Q: What does HISS give for Ba₂CoO₃ (barium cobalt oxide) (Immm) (remark: doubtful)?
A: The volume per atom is 17 Å^3/atom.

Q: What does MACE-MPA-0 (machine-learned potential) give for W₄Nb₃ intermetallic (R3m)?
A: The volume per atom is 17 Å^3/atom.

Task: estimate the PET-OMat-S (machine-learned potential) result for Co₃NiSi₄ (cobalt nickel silicide) (R3).
Answer: volume per atom 11 Å^3/atom

Q: What does DFT-LDA give for Ca₂Ir₃Si (calcium iridium silicide) (R3̄m)?
A: The volume per atom is 17 Å^3/atom.

Task: estimate the r2SCAN meta-GGA result for Rb2SeBr4 (I4/mmm).
Answer: volume per atom 38 Å^3/atom

Q: What does PET-OMat-S+D3(BJ) (machine-learned potential) give for MgSiN2 (I-42d) (at 15 GPa)?
A: The volume per atom is 10 Å^3/atom.

Q: What does LAK give for scandium monoselenide (P6̄m2)?
A: The volume per atom is 21 Å^3/atom.
Experiment gives ScSe (Fm-3m) a volume of 20.09 Å³/atom (diffraction).

Q: What does PET-OMat-S (machine-learned potential) give for Au₃Ag intermetallic (Pmm2)?
A: The volume per atom is 18 Å^3/atom.

Task: estimate the mBEEF result for Pb₂BO₃Br (P321).
Answer: volume per atom 22 Å^3/atom

Task: estimate the PET-OMat-S (machine-learned potential) result for Fe₂Pt intermetallic (Fd3̄m).
Answer: volume per atom 13 Å^3/atom

Q: What does GGA-PBEsol give for CuGePS (R3m)?
A: The volume per atom is 18 Å^3/atom.

Task: estimate the r2SCAN meta-GGA result for TiAlSi (P3212).
Answer: volume per atom 15 Å^3/atom

Task: estimate the GGA-PBEsol result for K₂NiF₂Br₂ (C2/m).
Answer: volume per atom 22 Å^3/atom

Q: What does DFT-LDA give for red lead (Pbam) (+1.5% biaxial strain in the (100) plane)?
A: The volume per atom is 16 Å^3/atom.
As measured, unstrained Pb3O4 (P42/mbc) has a volume of 18.20 Å³/atom (293 K, diffraction).

Task: estimate the PET-OMAD-S (machine-learned potential) result for Sn₃SiS₈ (P4̄).
Answer: volume per atom 26 Å^3/atom

Task: estimate the GGA-PBEsol result for Sn2GeSi (P-4m2) (-1% biaxial strain in the (001) plane).
Answer: volume per atom 27 Å^3/atom

Task: estimate the PET-MAD-S 1.6 (machine-learned potential) result for Pb₅SnTe₆ (lead tin telluride) (C2/m).
Answer: volume per atom 35 Å^3/atom

Q: What does r2SCAN meta-GGA give for InBNP (P3m1) (at 2.5 GPa)?
A: The volume per atom is 14 Å^3/atom.

Q: What does r2SCAN meta-GGA give for Co2Ge2Si (P-3m1)?
A: The volume per atom is 13 Å^3/atom.

Task: estimate the rVV10 result for NbWS2Te2 (P-6m2).
Answer: volume per atom 23 Å^3/atom

Task: estimate the r²SCAN+D3(BJ) result for Zr₂SiAsTe₂ (P4̄m2).
Answer: volume per atom 23 Å^3/atom

Q: What does PET-OMat-S (machine-learned potential) give for TiNiSi₄ (titanium nickel silicide) (R3̄m) (+0.75% uniaxial strain along [11-20])?
A: The volume per atom is 15 Å^3/atom.

Task: estimate the PET-MAD-S 1.6 (machine-learned potential) result for FrBiN₂ (francium bismuth nitride) (Fd3̄m).
Answer: volume per atom 27 Å^3/atom

Task: estimate the HISS result for Ga₂AlAsSb₂ (Imm2).
Answer: volume per atom 26 Å^3/atom

Q: What does AM05 give for ZrRu₃Si₂ (zirconium ruthenium silicide) (P6/mmm)?
A: The volume per atom is 15 Å^3/atom.

Q: What does PET-MAD-S 1.6 (machine-learned potential) give for NaClF2 (P63/mmc)?
A: The volume per atom is 17 Å^3/atom.

Q: What does r2SCAN meta-GGA give for Cu₂GeS₂Se (Imm2) (-0.5% biaxial strain in the (001) plane)?
A: The volume per atom is 19 Å^3/atom.

Task: estimate the r2SCAN meta-GGA result for ZnHg₄SSeTe₃ (Cm).
Answer: volume per atom 31 Å^3/atom

Task: estimate the r2SCAN meta-GGA result for Pt₅SiP (P4/mmm).
Answer: volume per atom 15 Å^3/atom

Task: estimate the SevenNet-0 (machine-learned potential) result for RbKH₂Cl₄ (I422).
Answer: volume per atom 26 Å^3/atom

Q: What does GGA-PBEsol give for Cu3O (P-31m) (at 3 GPa)?
A: The volume per atom is 10 Å^3/atom.

Q: What does BEEF-vdW give for Sn2S3 (C2/m)?
A: The volume per atom is 25 Å^3/atom.
Experiment gives Sn2S3 (Pnma) a volume of 23.34 Å³/atom (diffraction).